Computed values

MoB (space group I4_1/amd) / rev-vdW-DF2 / V/N: 10 Å^3/atom [lab value: volume = 10.23 Å³/atom (diffraction)]